revPBE+D3(BJ) run on AlInSb₂ (P4̄m2, No. 115), uniaxially strained by +1.5% along [001], zero transverse strain finished: theoretical smallest direct gap = 0.648 eV
MACE-MPA-0 (machine-learned potential) run on NbTaCSi (R3m, No. 160) finished: shear modulus (Hill average) = 52.50 GPa, Young's modulus (Hill average) = 143.3 GPa, elastic constant C11 = 279.0 GPa, elastic constant C12 = 138.6 GPa, elastic constant C13 = 137.2 GPa, elastic constant C33 = 217.3 GPa
PBEsol run on CuGaW2O8 (P2), -1.5% biaxial strain in the (100) plane finished: energy relative to the unstrained cell = 4.487 meV/atom, mean in-plane stress, positive in tension = -4.239 GPa
PBE run on ZrTiO₄ (Cmmm, No. 65), fixed GeTiO₄ cell finished: mean distance to the nearest neighbour = 1.909 Å, mean distance from the Zr site to its 6 nearest neighbours = 2.007 Å
rev-vdW-DF2 run on B₂NP (P6̄m2, No. 187) finished: bulk modulus = 91 GPa
r²SCAN run on Hf₃GeO₈ (P4/mmm, No. 123) finished: theoretical band gap = 0.6 eV
GFN1-xTB (tight binding) run on Ag (Fm-3m) finished: longitudinal speed of sound in a polycrystal = 3.867 km/s, transverse speed of sound in a polycrystal = 1.523 km/s, elastic Debye temperature = 192.9 K [measured: longitudinal speed of sound = 3704 m/s (isotropic, derived from tabulated elastic moduli), transverse speed of sound = 1.61 km/s (polycrystal, 295 K), Debye temperature = 225 K (fcc)]
GFN1-xTB (tight binding) run on Ge₇Si (C2/m, No. 12), +0.5% equibiaxial strain in (001) (remark: doubtful: the gap is so narrow that the bands may be crossed or inverted) finished: theoretical band gap = 0.1 eV
HSE06+D3(BJ) run on Sn₃GeSe₈ (C2/m, No. 12) (remark: doubtful: it includes the strain energy of another functional's geometry) finished: energy relative to the P-3m1 order = -0.053 meV/atom
AM05 run on MnCoNi₆ (P4/mmm, No. 123), +0.8% equibiaxial strain in (001) (remark: doubtful: it includes the strain energy of another functional's geometry) finished: energy relative to the unstrained cell = 1.924 meV/atom
GFN1-xTB (tight binding) run on GeC (P63/mmc) (remark: doubtful: it relaxed to a cell whose proportions differ from the given one's by over 8%) finished: mean electron effective mass = 0.51 electron masses
PET-OMat-S (machine-learned potential) run on Mg₂Cd₄S₃Te₃ (P3m1, No. 156) finished: volume = 30 Å³ per atom
LDA run on Sn₄Hf₃GeN₈ (Pm, No. 6), +0.5% equibiaxial strain in (100) finished: longest distance from Sn to its first shell of neighbours = 2.272 Å, strain normal to the (100) plane = -0.427 %
GFN1-xTB (tight binding) run on Ga₄N₃As (Pmm2, No. 25) finished: volume = 15 Å³ per atom
HSE06 run on Ba₂YCu₅S₆ (C2/m, No. 12), +1.5% equibiaxial strain in (100) finished: theoretical band gap = 2.0 eV
PBE+D3(BJ) run on NbV₃S₄Se₄ (P3m1, No. 156) finished: density of states within about 0.4 eV of the Fermi level = 0.505 states/eV per atom, spin polarisation near the Fermi level = -12.61 %, largest spin moment on one atom = 0.817 μB